Simulation summary

Within r2SCAN, Y3CuSb3 (P3m1) is found to have a cell volume per atom of 27 Å³/atom.

Within r2SCAN, SbScSi (P4/nmm) is found to have a cell volume per atom of 21 Å³/atom.

La3O24Ru4Sr5Ta4 (P1) was studied in r2SCAN, where its cell volume per atom equals 13 Å³/atom.

Within r2SCAN, As12Ga11Tl (P3m1) is found to have a cell volume per atom of 23 Å³/atom.

Cu6F24LiTl8Y (Pm-3) was studied in PBEsol, where its cell volume per atom equals 14 Å³/atom.

Fe3MnSi4 (Im-3m) was studied in r2SCAN, where its cell volume per atom equals 10 Å³/atom.

Pt2S6Ti (P-3m1) was studied in r2SCAN+rVV10, where its cell volume per atom equals 19 Å³/atom.

Cu2K4STe2 (C2/c) was studied in r2SCAN, where its cell volume per atom equals 35 Å³/atom.

Within r2SCAN, germanium(IV) nitride (Ge3N4) (I-43d) is found to have a cell volume per atom of 11 Å³/atom.

As2SSe2 (Pnma) was studied in r2SCAN+D4, where its cell volume per atom equals 25 Å³/atom.

CsFNiO2 (Ama2) was studied in r2SCAN+U, where its cell volume per atom equals 17 Å³/atom.

Within r2SCAN+rVV10, Bi4K3Nb4W18 (P4/mmm) is found to have a cell volume per atom of 23 Å³/atom.

Within r2SCAN, CaCeNb2O8 (C2) is found to have a cell volume per atom of 13 Å³/atom.

S3SnZr (R-3) was studied in r2SCAN+rVV10, where its cell volume per atom equals 24 Å³/atom. Experiment gives S3SnZr (Pnma) a volume of 23.63 Å³/atom (295 K, diffraction).

Within r2SCAN, Co5MnPt4 (C2) is found to have a cell volume per atom of 13 Å³/atom.

praseodymium gallate (PrGaO3) (R-3c) was studied in r2SCAN+U, where its cell volume per atom equals 12 Å³/atom.

CsHf12Sb4Te4 (Cmmm) was studied in r2SCAN+rVV10, where its cell volume per atom equals 26 Å³/atom.

Ga4PaPdSn (I4/mmm) was studied in r2SCAN, where its cell volume per atom equals 20 Å³/atom.

Fe2IrRu (Fm-3m) was studied in r2SCAN, where its cell volume per atom equals 13 Å³/atom.

Zr2TeI2 (P63/mmc) was studied in rev-vdW-DF2, where its cell volume per atom equals 28 Å³/atom.

Within r2SCAN0, Mg15O16Pt (P42/mmc) is found to have a cell volume per atom of 10 Å³/atom.

Within r2SCAN, CuLuPt2 (P4/mmm) is found to have a cell volume per atom of 16 Å³/atom.

Within PBE0, chromium tantalate (CrTaO4) (I41md) is found to have a cell volume per atom of 11 Å³/atom.

Within r2SCAN, GeS4SnSr2 (Cm) is found to have a cell volume per atom of 27 Å³/atom.

Within r2SCAN, LiPt2Zn (Fm-3m) is found to have a cell volume per atom of 13 Å³/atom.

Within r2SCAN+U+rVV10, CuGa2O12Si4 (P21) is found to have a cell volume per atom of 12 Å³/atom.

CsSi2Ta8Te8 (P422) was studied in r2SCAN, where its cell volume per atom equals 28 Å³/atom.

Nb20S41Sc4 (R3m) was studied in r2SCAN+rVV10, where its cell volume per atom equals 20 Å³/atom.

Within r2SCAN, KO5Sc3 (Pnma) is found to have a cell volume per atom of 14 Å³/atom.

Within r2SCAN, CaLaPd6B (F-43m) is found to have a cell volume per atom of 17 Å³/atom.

strontium tellurate (SrTeO4) (Pbcn) was studied in r2SCAN, where its cell volume per atom equals 15 Å³/atom. Experiment gives it a volume of 15.40 Å³/atom (295 K, diffraction).

AuIn11Se36Si12 (P1) was studied in HSE06+D3, where its cell volume per atom equals 24 Å³/atom.